Computed values

formula	symmetry	system	functional	remark	result	expt.
magnesium metavanadate	C2/m, no. 12	substitutional As on the O site (2-fold site), 1 in 36	N12	-	net magnetic moment of the simulation cell (spin only) 1 μ_B; highest spin magnetic moment among all atomic sites 0.278 μ_B	-
silica	P1, no. 1	substitutional Mg on the Si site (site 2 of 4), 1 in 8	r2SCAN	-	net magnetic moment of the simulation cell (spin only) 2 μ_B; highest spin magnetic moment among all atomic sites 0.617 μ_B; median of the optical transition energies 8.992 eV	-
Ca₃ZnMnO₆	R-3c, no. 167	substitutional Cu on the Zn site, 1 in 4	GAM	not the ground state	net magnetic moment of the simulation cell (spin only) 13 μ_B; highest spin magnetic moment among all atomic sites 2.962 μ_B	-
GeCu₂O₄	C2/c, no. 15	substitutional Nb on the Ge site, 1 in 4	r²SCAN+rVV10	doubtful	net magnetic moment of the simulation cell (spin only) 0.000 μ_B; highest spin magnetic moment among all atomic sites 0.626 μ_B	-
Fr₂AgInCl₆	Fm-3m, no. 225	neutral Cl vacancy, 40-atom cell	LDA	doubtful	net magnetic moment of the simulation cell (spin only) 0.493 μ_B; highest spin magnetic moment among all atomic sites 0.144 μ_B	-
Mg₆CdZnS₈	P4/mmm, no. 123	substitutional Bi on the S site (next to 6 Mg), 1 in 16	r²SCAN+D3(BJ)	doubtful	net magnetic moment of the simulation cell (spin only) 0.333 μ_B; highest spin magnetic moment among all atomic sites 0.110 μ_B	-
KPtO₆I	P312, no. 149	substitutional F on the O site, 1 in 18	r2SCAN	-	net magnetic moment of the simulation cell (spin only) 1 μ_B; highest spin magnetic moment among all atomic sites 0.217 μ_B	-
Cd2HgSSe2	P3m1	As substituting for Se (next to 1 Cd and 3 Hg), 1 in 8	r2SCAN	doubtful: the moment doesn't fit the electron count, so bands are partly filled on this k-mesh	net magnetic moment of the simulation cell (spin only) 0.556 μ_B; highest spin magnetic moment among all atomic sites 0.137 μ_B	-
CsGdS₂	P6₃/mmc, no. 194	neutral Gd vacancy, 32-atom cell	r2SCAN	doubtful: the run may have ended in a false, metastable or unconverged electronic or spin state	net magnetic moment of the simulation cell (spin only) 52 μ_B	-
W2MoSe2Te4	P-6m2	Nb substituting for Mo, 1 in 4	r²SCAN+rVV10	doubtful: the moment doesn't fit the electron count, so bands are partly filled on this k-mesh	net magnetic moment of the simulation cell (spin only) 0.773 μ_B; highest spin magnetic moment among all atomic sites 0.086 μ_B	-
thortveitite-type indium disilicate	-	substitutional Mn on the In site, 1 in 6	r²SCAN+rVV10	-	net magnetic moment of the simulation cell (spin only) 4 μ_B; highest spin magnetic moment among all atomic sites 3.502 μ_B	-
RbBrCl₂	R-3m, no. 166	neutral Cl vacancy, 48-atom cell	r²SCAN+D3(BJ)	-	net magnetic moment of the simulation cell (spin only) 1 μ_B; highest spin magnetic moment among all atomic sites 0.417 μ_B	-
LuH₂O₂Cl	P2₁/m, no. 11	neutral Cl vacancy, 24-atom cell	PBEsol	-	net magnetic moment of the simulation cell (spin only) 0.991 μ_B; highest spin magnetic moment among all atomic sites 0.048 μ_B	-
Ba4Ta2O9	P63/m	Zr substituting for Ta, 1 in 4	WC	-	net magnetic moment of the simulation cell (spin only) 1 μ_B; highest spin magnetic moment among all atomic sites 0.434 μ_B	-
VH₄O₂Cl₂	C2/m, no. 12	neutral native Cl interstitial, 45-atom cell	r²SCAN+D3(BJ)-ATM	not the ground state	net magnetic moment of the simulation cell (spin only) 14 μ_B; highest spin magnetic moment among all atomic sites 2.274 μ_B	-
hexagonal Fe₃Ge	-	-	r2SCAN	-	net magnetic moment of the simulation cell (spin only) 43.02 μ_B; highest spin magnetic moment among all atomic sites 2.477 μ_B	ordered moment = 2 μB (hexagonal kagome, Mn3Sn type, for Fe)
Mn₂SnF₆	P-31m, no. 162	neutral F vacancy, 27-atom cell	r2SCAN	-	net magnetic moment of the simulation cell (spin only) 29 μ_B; highest spin magnetic moment among all atomic sites 4.394 μ_B	-
CuFe₄NiO₈	C2/m, no. 12	substitutional Mn on the Fe site (4-fold site), 25% Mn	mTASK	-	net magnetic moment of the simulation cell (spin only) 22.09 μ_B; highest spin magnetic moment among all atomic sites 4.313 μ_B	-
O1-nickel dioxide	P-3m1, no. 164	substitutional Cd on the Ni site, 11.1% Cd	rVV10	doubtful: the moment doesn't fit the electron count, so bands are partly filled on this k-mesh	net magnetic moment of the simulation cell (spin only) 0.625 μ_B; highest spin magnetic moment among all atomic sites 0.085 μ_B	-
2H-ScCuO₂	P6₃/mmc, no. 194	substitutional Mn on the Cu site, 1 in 8	PBEsol	-	net magnetic moment of the simulation cell (spin only) 4 μ_B; highest spin magnetic moment among all atomic sites 3.362 μ_B	-
15R-SiC	R3m	Nb substituting for Si (site 2 of 5), 1 in 20	LDA	doubtful: the moment doesn't fit the electron count, so bands are partly filled on this k-mesh	net magnetic moment of the simulation cell (spin only) 0.706 μ_B; highest spin magnetic moment among all atomic sites 0.434 μ_B	-
2H-barium nickelate	P6₃/mmc, no. 194	substitutional Ge on the O site, 1 in 18	r²SCAN+rVV10	-	net magnetic moment of the simulation cell (spin only) 2 μ_B; highest spin magnetic moment among all atomic sites 0.787 μ_B	-
Sc₃GaN₄	C2/m, no. 12	neutral Ga vacancy, 32-atom cell	r2SCAN	doubtful: the moment doesn't fit the electron count, so bands are partly filled on this k-mesh	net magnetic moment of the simulation cell (spin only) 1.419 μ_B; highest spin magnetic moment among all atomic sites 0.203 μ_B	-
CsCuC₂	P4₂/mmc, no. 131	neutral C vacancy, 32-atom cell	r²SCAN+D3(BJ)-ATM	-	net magnetic moment of the simulation cell (spin only) 2 μ_B	-
wurtzite boron phosphide	-	substitutional Mn on the B site, 1 in 36	r2SCAN	-	net magnetic moment of the simulation cell (spin only) 4 μ_B; highest spin magnetic moment among all atomic sites 3.252 μ_B	-
Sr₄PSbI₂	P2/m, no. 10	substitutional Sn on the Sb site, 1 in 4	PBEsol	-	net magnetic moment of the simulation cell (spin only) 1 μ_B; highest spin magnetic moment among all atomic sites 0.341 μ_B	-
hafnium titanate	Pnc2, no. 30	substitutional Sc on the Ti site, 1 in 4	LAK	-	net magnetic moment of the simulation cell (spin only) 1 μ_B; highest spin magnetic moment among all atomic sites 0.168 μ_B	-
wolframite nickel tungstate	-	substitutional Pb on the Ni site, 1 in 4	PBEsol	not the ground state	net magnetic moment of the simulation cell (spin only) 6 μ_B; highest spin magnetic moment among all atomic sites 1.563 μ_B	-
TlZnCl3	C2/m	neutral Tl vacancy, 30-atom cell	r2SCAN	-	net magnetic moment of the simulation cell (spin only) 1.001 μ_B; highest spin magnetic moment among all atomic sites 0.291 μ_B	-
CsLiCl₂	P4/nmm, no. 129	substitutional Te on the Cl site (6-fold site), 1 in 16	PBEsol	-	net magnetic moment of the simulation cell (spin only) 1 μ_B; highest spin magnetic moment among all atomic sites 0.489 μ_B	-
Na₂SnBr₄	Cmmm, no. 65	substitutional Tl on the Sn site, 1 in 4	r²SCAN+rVV10	-	net magnetic moment of the simulation cell (spin only) 1 μ_B; highest spin magnetic moment among all atomic sites 0.267 μ_B	-
Mn2Cr3AlSe8	R-3m	S substituting for Se (next to 3 Cr and 1 Mn), 1 in 16	AK13	-	net magnetic moment of the simulation cell (spin only) 38 μ_B; highest spin magnetic moment among all atomic sites 4.450 μ_B	-